LiMnF3 (P6_322), neutral F self-interstitial, cell size N_atoms = 30 by PBE (remark: not the ground state) -> maximum change in position of a host atom 1.893 Å
HfTi2N3 (P2/m), neutral missing Ti atom (site 1 of 3), cell size N_atoms = 24 by PBE -> average DOS within approximately ±0.4 eV of the Fermi level 0.344 states/eV per atom
stishovite (SiO2) (P42/mnm), F substituting for O, 1 in 16 by PBE (remark: doubtful: it includes the strain energy of another functional's geometry) -> ΔE_sub 4.07 eV
TaInS2 (P3m1) by PBE -> average DOS within approximately ±0.4 eV of the Fermi level 0.348 states/eV per atom
GaAlO3 (R3c), (11-20) surface, 9.8 Å film by PBE+D3(BJ) -> electron affinity 4.91 eV
In (110) (Im-3m), 16.2-Å-thick slab by LDA -> average DOS within approximately ±0.2 eV of the Fermi level 0.530 states/eV per atom
Ge2SSe (Pmc2_1) by HSE06@PBE (remark: doubtful: the k-points may have missed a band edge, or a crossing of bands) -> theoretical E_g 1.62 eV; vs experiment: Ge2SSe (alloy, Pnma): band gap 1.28 eV (optical absorption)
SiC (Pm) by r2SCAN -> average DOS within approximately ±0.4 eV of the Fermi level 0.116 states/eV per atom
Pb3SSeTe (11-20) (P3m1), 6.5-Å-thick slab by r2SCAN -> E_vac − E_VBM 4.62 eV
GaTe, neutral missing Ga atom in a sheet, supercell size: 36 atoms, chemical potential limit: Te-rich by PBE+D3 (remark: doubtful: it includes the strain energy of another functional's geometry) -> formation energy E_f 1.49 eV
Si2CGe (R3m), (11-20) surface, 5.1 Å film by PBEsol -> work function 4.87 eV
L11 NiCu (10-10), 5.0-Å-thick slab by PBEsol -> specific surface energy 2.39 J/m^2
Ta5NbCN2 (P1) by PBE -> theoretical E_g 0.00 eV
L12 ScIr3 (111) (Pm-3m), 6.7-Å-thick slab by PBEsol -> specific surface energy 2.36 J/m^2
Na2CdPb (F-43m), Bi substituting for Cd, 1 in 8 by r2SCAN -> ΔE_sub 0.39 eV
ZrSeTe (P-6m2), substitutional As on the Te site, As doping level: 25% by PBE+D3(BJ) -> average of the 3 shortest interatomic distances from the doping site 2.596 Å, ΔV_atom/V_atom -3.537 %
GaAs (0001) (R-3m), 6.7-Å-thick slab by r2SCAN -> electron affinity 3.67 eV; vs experiment: GaAs (F-43m): electron affinity 4.07 eV (p-type)
CdZn3S3Se (R3m) by PBEsol -> enthalpy of formation -0.71 eV atom⁻¹
Fe (I4/mmm), substitutional Ru dopant, 1 in every 32 substituted by PBE -> average DOS within approximately ±0.4 eV of the Fermi level 1.281 states/eV per atom, spin polarization near the Fermi level 0.03 %, total magnetization of the cell 0.738 Bohr magnetons, maximum spin magnetic moment on a single atom 1.816 Bohr magnetons
Nb2CN (100) (C2/m), 6.7-Å-thick slab by PBE -> average nearest-neighbour interatomic distance 2.145 Å, film thickness t from the outermost nuclear positions 4.719 Å, shortest interatomic distance d_min 2.047 Å
CoPdSi2 (001) (P2_1), 9.2-Å-thick slab by LDA -> theoretical E_g 0.00 eV
Zn5S3SeTe (Imm2) by PBE -> electron band mass 0.12 mₑ
Hf3ZrCN (Amm2) by PET-OMat-S (machine-learned potential) -> G_VRH 98.12 GPa, Young's modulus E in the Hill approximation 247.9 GPa, ν_VRH 0.264, aggregate compressional wave velocity V_P 5.220 km s⁻¹, speed of sound (shear waves, polycrystal) 2.958 km s⁻¹, θ_D^el 387.7 K
ZrTi3NbN5 (I4mm), S substituting for N (next to 1 Nb and 5 Ti), 10% S by r2SCAN -> average DOS within approximately ±0.4 eV of the Fermi level 0.414 states/eV per atom
MgZn7O8 (Amm2), substitutional N on the O site (site 3 of 5), N doping level: 12.5% by PBEsol -> lattice constant a 3.172 Å, b 12.88 Å, unit cell dimension c 9.220 Å, average of the 4 shortest interatomic distances from the doping site 1.966 Å, ΔV_atom/V_atom -0.054 %
ScAlN2 (P3m1), (11-20) surface, 8.3 Å film by PBEsol -> theoretical E_g 2.17 eV
Bi2Sb2SeTe5, sheet by LDA -> electron affinity 4.67 eV
LiSb (P4/mmm), substitutional Au on the Li site, 1 in every 16 substituted by PET-OMAD-S (machine-learned potential) -> ΔE_sub 1.29 eV
CoIrNi2Si4 (P2_1/m) by PET-OMat-S (machine-learned potential) -> θ_D^el 434.7 K
NbWSi4 (Cmmm) by PET-OMat-S (machine-learned potential) -> bulk modulus 190 GPa
FeMoSi2 (100) (P2_1), 13.9-Å-thick slab by PBE -> magnetic moment per atom 0.26 μB/atom
Hg3S2Se (010) (Cm), 6.3-Å-thick slab by PBEsol -> E_vac − E_VBM 5.44 eV